Calculated properties

When bulk ZrO2 (phase not stated) is measured, the band gap is 6.0 eV (298 K). HSE06@PBE gives the (100) surface of ZrO2 (space group Pca21) (5.3 Å film) a calculated band gap of 5.68 eV.
WC predicts that the (11-20) surface of AlBAsSb (space group R3m) (3.9 Å film) has a calculated band gap of 1.17 eV.
In the lab, MoSeS (P3m1) shows an optical gap of 1.78 eV (film, 1 layer, 0 K, photoluminescence of the neutral exciton). rSCAN gives MoSeS (space group #164) a calculated band gap of 0.65 eV.
HSE06 gives Ge2Sb2SeSTe3 (space group Cm) a calculated band gap of 0.17 eV.
PBEsol gives a film, in (0001) orientation, of CoNi$_{2}$ (t$_{film}$ ≈ 12 Å, surface ∥ parent {111}_cubic) a calculated band gap of 0.00 eV.
When bulk RbF (NaCl structure, Fm-3m) is measured, the band gap is 10.35 eV. HSE06@PBE predicts that the (001) surface plane of RbF (space group #225) (16.4-Å-thick slab) has a calculated band gap of 6.80 eV.
When bulk CdCl2 (R-3m) is measured, the band gap is 6.4 eV (single crystal, near-normal-incidence reflectance). PBE0@PBE gives a sheet of CdCl2 (space group R-3m) (3 layers) a calculated band gap of 5.73 eV.
In the lab, bulk CuTe2Cl (P21/c) shows an optical gap of 1.2 eV (single crystal, 298 K, spectral reflectance). PBE+D3(BJ) predicts that a sheet of CuTe2Cl (space group P21/c) (3 layers) has a calculated band gap of 0.56 eV.
Experimentally, RuSi (P213) has a band gap of 0.26 eV (electrical transport). HSEsol predicts that FeSi-type RuSi (remark: doubtful: the step to a band edge, which was taken from another method's bands, may not hold here) has a calculated band gap of 0.65 eV.
HSE06@PBE predicts that ordered GaSe$_{0.5}$S$_{0.5}$ (space group #160) has a calculated band gap of 1.86 eV.
PBEsol gives ScAl (space group #166) a calculated band gap of 0.00 eV.
r2SCAN predicts that the (010) surface plane of In$_{4}$P$_{2}$AsSb (space group #8) (10.9-Å-thick slab) has a calculated band gap of 1.01 eV.